formula; space group; system; functional; remark; result; experimental value
KAgO2; C2/c; -; HSE06; -; calculated band-gap energy 2.87 eV; -
ordered TaW0.5Mo0.5As2; #38; -; PET-OMat-S (machine-learned potential); -; "modulus of rigidity (Hill average) 102.3 GPa; E_VRH 257.6 GPa; Poisson's ratio νH in the Hill approximation 0.259; longitudinal wave speed cL in a polycrystal 5.230 km s⁻¹; S-wave velocity of the polycrystalline material 2.984 km s⁻¹; Debye temperature (elastic) 383.9 K"; -
BaIrNiAu; #160; -; MACE-MPA-0 (machine-learned potential); -; "modulus of rigidity (Hill average) 26.65 GPa; E_VRH 70.88 GPa; elastic constant C11 154.4 GPa; elastic constant C12 59.18 GPa; elastic constant C13 28.33 GPa; elastic constant C33 105.3 GPa"; -
HfTi2SiC4; #156; -; r2SCAN; doubtful: two programs disagree under PBEsol; reciprocal of the direction-averaged inverse hole effective mass 1.180 mₑ; -
In2BP3; #119; -2.4% biaxial strain in the (001) plane; AM05; -; "energy relative to the unstrained structure 9.717 meV/atom; average in-plane stress (σxx + σyy)/2 (tensile > 0) -3.294 GPa"; -
boron monoselenide; #166; -; DD-r²SCANH; -; calculated band-gap energy 2.86 eV; -
PdAl6Ge2; #189; -; HSE06; -; calculated band-gap energy 0.00 eV; -
Al5P2AsBi2; I-4m2; -; mBEEF; -; average volume per atom 25.0 A^3/atom; -
Rb2PbZnF6; Fm-3m; -; PBEsol; without LO-TO splitting; highest optical phonon frequency at Γ 475 cm^-1; -
YBaCuFeO5; #99; +2% uniaxial strain along [001]; r2SCAN; "not the ground state; without LO-TO splitting"; highest optical phonon frequency at Γ 627 cm^-1; unstrained YBaCuFeO5 (alloy, P4/mmm): highest zone-centre phonon = 675 cm⁻¹ (300 K, Raman)
ordered Sr0.5Ca0.5S; #166; +1% biaxial strain in the (10-10) plane; PBEsol; -; average volume per atom 24.7 A^3/atom; -
h-boron nitride; -; at 4 GPa; GFN1-xTB (tight binding); -; calculated lowest direct band-gap energy E_dir 4.046 eV; BN (hexagonal (layered), P63/mmc): smallest direct gap = 6.42 eV (film, 300 K, photocurrent excitation spectroscopy)
InGa3Al2As6; #25; -; r2SCAN; -; "S-wave velocity of the polycrystalline material 2.968 km s⁻¹; Debye temperature (elastic) 341.6 K"; -
Cu2HgSiSTe2Se; #8; -; PBEsol; -; K0 61 GPa; -
Sc4RuIr3; #229; -; r2SCAN; -; average volume per atom 16.5 A^3/atom; -
AlNbO4; P2/c; -; HISS; -; K0 237 GPa; -
Ti2Zr2BiSb; Cmcm; -; r2SCAN; -; calculated band-gap energy 0.00 eV; -
TiNbCu3Al3; #99; -; LDA; -; calculated band-gap energy 0.00 eV; -
Rb2BaPtO4; #119; -; MACE-MPA-0 (machine-learned potential); without LO-TO splitting; highest optical phonon frequency at Γ 594 cm^-1; -
AgHg2AlSe4; I-42m; -; PET-OMAD-S (machine-learned potential); -; average volume per atom 26.3 A^3/atom; -
BeTe; F-43m; +1% uniaxial strain along [001]; r2SCAN; -; calculated band-gap energy 2.33 eV; unstrained BeTe (F-43m): band gap = 2.8 eV (indirect)
Sn2Bi2STe4; #164; -; LDA; -; "elastic constant C33 55.80 GPa; elastic constant C44 38.64 GPa; Poisson's ratio νH in the Hill approximation 0.241"; -
PbSnSTe; #12; -; HSE06; doubtful; reciprocal of the direction-averaged inverse hole effective mass 0.088 mₑ; -
GaAlNP; #160; +0.5% biaxial strain in the (0001) plane; TM; -; average volume per atom 15.5 A^3/atom; -
LuScTa2O8; #5; -; r2SCAN; -; average volume per atom 11.4 A^3/atom; -
BaTe; Pm-3m; -0.5% biaxial strain in the (001) plane; DD-RSH-CAM; -; calculated lowest direct band-gap energy E_dir 1.724 eV; -
MgSn3O4; #25; -; r²SCAN+rVV10; -; average volume per atom 17.1 A^3/atom; -
AgGeP; #160; on the lattice of NaGeP; r2SCAN; -; "density of states within about 0.2 eV of the Fermi energy 0.226 states/eV per atom; ⟨vF⟩ 4.566 10⁵ m/s"; -
ordered Cd0.75Zn0.25Se; #8; -; HSE06; -; average volume per atom 27.5 A^3/atom; -
Mg2Cd2Zn2Te5Se; #5; -; HSE06; -; heat of formation -0.78 eV per atom; -
Nb4C2SnS; #187; -; HSE06; -; heat of formation -0.77 eV per atom; -
V2Cu3Ir3; P-6m2; -; PET-MAD-S 1.6 (machine-learned potential); -; K0 227 GPa; -